compound; space group; case; method; remark; result; experiment
rhombohedral Pt1 Te1; R3̄m; +0.8% isotropic strain within the (0001) plane; rVV10; without LO-TO splitting; ω_max(Γ) 159 cm⁻¹; Pt1 Te1 (R-3m): highest zone-centre phonon 185.1 cm⁻¹ (film, Raman)
MgZn2CdTe4; Pm; -; GLLB-SC; -; hole effective mass mh* harmonically averaged over directions 0.274 m₀; -
monoclinic Ca1 Hf2 O7 Zr1; C2; -; HSE; -; theoretical bandgap 6.17 eV; -
tetragonal Co2 Nb1 Ni1; P4/mmm; -; MACE-MPA-0 (machine-learned potential); without LO-TO splitting; ω_max(Γ) 257 cm⁻¹; -
In2GaSb3; P3m1; -; r²SCAN; -; formation energy -0.22 eV/atom; -
Nb3Ru2Mo; Amm2; -; r²SCAN; -; "volumetric mass density 9.928 g cm⁻³; mean nearest-neighbour distance 2.673 Å; lattice parameter along the a axis 4.532 Å; cell length b 4.449 Å; c-axis lattice parameter 9.569 Å; average of the 8 shortest interatomic distances from the Ru site 2.771 Å"; -
orthorhombic titanium nickelide (TiNi); Pnma; -; GGA-PBEsol; doubtful; "electron-phonon coupling constant λ 0.329; mean free path of electrons at room temperature 3.385 nm"; -
orthorhombic Cd1 Pb1 Se2; Pmc2₁; -; r²SCAN; -; formation energy -0.62 eV/atom; -
orthorhombic Br3 Cl1 Ge1 Na2; Immm; -; rev-vdW-DF2; -; formation energy -1.29 eV/atom; -
rock-salt InN; Fm-3m; -; PET-OMAD-S (machine-learned potential); -; bulk elastic modulus 172 GPa; bulk modulus 163 GPa (rock-salt, high-pressure phase, zero-pressure value, energy-dispersive XRD)
cubic distrontium germanide (Sr₂Ge); Fm3̄m; -; AM05; without LO-TO splitting; ω_max(Γ) 122 cm⁻¹; -
monoclinic B3 C1 Hf2 Zr4; C2; -; TM; -; volume 16.2 Å3/atom; -
trigonal Br6 Ga1 Ge1 Rb1; P312; -; SCAN+rVV10; -; formation energy -1.16 eV/atom; -
rhombohedral Cs1 F6 Fe1; R3̄m; same cell size and shape as CsOsF₆; rSCAN; -; largest single-site spin moment (m_max) 2.518 μB; -
KSnSe2S; P-1; -; r²SCAN; -; CBM effective mass 0.60 m₀; -
monoclinic ordered WSi₀.₅Ge₀.₅; P2/m; -; r2SCAN+SOC; -; "density of states N(E) averaged over approximately EF ± 0.2 eV 0.614 states/eV per atom; avg. Fermi velocity vF 6.665 10⁵ m/s"; -